Calculated properties

crystal & symmetry & case & theory & volume [Å³/atom] & observed \\
\hline
tetragonal V-Rh compound VRh & P4/mmm & at 3 GPa & rMS-RPBEl & 13.3 & VRh (P4/mmm) at ambient pressure: volume 13.58 Å³/atom (diffraction) \\
Ta3NbSn2O12 & P1 & - & HSE12s & 12.8 & - \\